DFT results

compound; symmetry; system; expt.; method; remark; average volume per atom [Å^3/atom]
Fe2O5; C2/m; -; -; r2SCAN; "not the ground state; doubtful"; 10.3
titanium niobium silicide TiNb₂Si₆; C222; -; -; BEEF-vdW; -; 14.5
chalcostibite CuSbS₂; -; -1.6% equibiaxial strain in (001); unstrained CuSbS2 (Pnma): volume 20.69 Å³/atom (diffraction); HSE06; -; 20.6
gallium arsenide GaAs; P4₂/mnm; +3.6% equibiaxial strain in (001); unstrained GaAs (F-43m): volume 22.59 Å³/atom (diffraction); PBEsol; -; 25.6
magnesium zinc tin antimonide MgZnSn₂Sb₄; I4̄; P = 4.5 GPa; -; PBEsol; -; 30.0
calcium titanium oxide Ca₂Ti₃O₈; C2/m; P = 15 GPa; -; r2SCAN; -; 11.2
lead zinc sulfide Pb₂ZnS₃; Immm; -; -; MACE-MPA-0 (machine-learned potential); -; 23.5
Ir4Cd4AlB; C2/m; -; -; r2SCAN; -; 16.6
AlPd₃ intermetallic; Pm3̄m; -; -; vdW-DF-cx; -; 14.4
In₂Pb intermetallic; C2/m; -; -; PET-MAD-S 1.6 (machine-learned potential); -; 28.0
K₂RuZnC₆N₆; Fm3̄m; -; -; r2SCAN; -; 18.5
beryllium zinc telluride BeZn₂Te₃; P3m1; P = 2 GPa; -; HSE06; -; 25.8